Simulation summary

Compound	Symmetry	Case	experiment	Method	Remark	Result
RbTlSe3	#14	(100) slab	-	r²SCAN	-	surface energy 0.1 J/m²
PdAs2O6	#162	-	-	r²SCAN	-	shear modulus 86 GPa; Young's modulus 220 GPa
CuSn2Sb3	Cc	(11-1) surface	-	RPBE	on the CuSn side of (11−1), C next to Sn, O to Sb and Sn, at a higher saddle than the lowest, with the bond at 1.75 Å	transition-state energy for splitting CO2 in RPBE 1.75 eV
MgNiIn	#70	-	-	GGA-PBEsol	-	volume 17 Å³ per atom
RuSi2	#64	-	-	r²SCANh	-	calculated band gap 1.2 eV
CuAu-ordered InGaSb2	P-4m2	(112) surface	-	r²SCAN	-	adsorption energy of whole CO2 in r2SCAN -0.17 eV
FeNbSe3	P21/m	-	-	r²SCAN+rVV10	-	exfoliation energy 20.8 meV/Å²; exfoliation energy without the dispersion term 4.54 meV/Å²
Sc4NiAl	#216	-	-	r²SCAN	-	energy of the cheapest swap of two unlike atoms 0.92 eV
SbSiTe3	#148	-	-	r²SCAN+rVV10	-	step in the vacuum level across a free layer 0.00 eV
LiY5Mo2O12	#8	-	-	r²SCAN+U	-	largest atomic moment 1.00 μB; magnetisation 0.00 T; lead of parallel spins over the best other order -93 meV per magnetic atom
SnMo7(P2O7)8	P-1	-	-	r²SCAN+U	-	density 3.48 g/cm³; energy above competing phases 5 meV/atom
CaHf15O31	#1	-	-	r²SCAN+rVV10	-	energy of formation -3.8 eV per atom
Ga15AlMo8O48	Fmm2	-	-	r²SCANh	-	calculated band gap with spin-orbit coupling 1.86 eV; density 5.92 g/cm³; energy above competing phases 81 meV/atom
Sc3RhC4	#12	-	volume 11.55 Å³/atom (diffraction)	r²SCAN	-	volume 12 Å³ per atom
Ca3Al2O6	#4	-	-	r²SCAN	-	bulk modulus 83 GPa
DySbTe3	#160	-	-	HSE06	4f levels left out	calculated band gap 1.1 eV
W3Al2C	#213	(110) slab	-	r²SCAN	-	work function 4.4 eV
inverse Heusler Fe2CoSi	F-43m	(110) surface	-	r²SCAN	on (110), nearest to Co and Fe	energy of NH3's fragments side by side in r2SCAN -1.44 eV
AlZr3N2	P63/mmc	-	-	r²SCAN+rVV10	-	energy of formation -1.5 eV per atom
Ga(IO3)3	#173	-	volume 14.56 Å³/atom (290 K, diffraction)	r²SCAN+rVV10	-	volume 14 Å³ per atom
zinc-blende BePo	F-43m	-	-	HSE06	-	calculated least direct gap 2.46 eV
Na2W3O9	P-3m1	-	-	r²SCAN	-	volume 12 Å³ per atom
CdInPSe	R3m	-	-	r²SCAN	-	density 5.16 g/cm³; energy above competing phases 19 meV/atom; cohesive energy 2.90 eV/atom
monoclinic GeAs	-	-	-	rev-vdW-DF2	-	net moment 0.0 μB per atom
inverse spinel NiFe2O4	#91	-	NiFe2O4 (trevorite, Fd-3m): formation enthalpy -258.1 kcal/mol	r²SCAN+U+rVV10	-	energy of formation -1.6 eV per atom
chalcopyrite AgAlSe2	-	-	-	r²SCANh	-	net moment 0.0 μB per atom
Ba2Lu2O5	#46	-	-	r²SCAN	-	volume 18 Å³ per atom
La3SiN	Pnma	(010) surface	-	r²SCAN	-	surface energy 0.8 J/m²
Hg8Zn3RhSe12	#1	-	-	r²SCAN+rVV10	-	net moment 0.0 μB per atom
Hf7SnO16	#1	(10-1) slab	-	r²SCAN	-	surface energy 1.5 J/m²
Li2SiO3	#36	-	volume 9.84 Å³/atom (diffraction)	HSE06	-	volume 10 Å³ per atom
ordered CdTe0.2S0.8	#119	-	-	HSE06 with spin-orbit coupling where it matters, at 300 K	-	density-of-states mass of the holes in HSE06 0.93 mₑ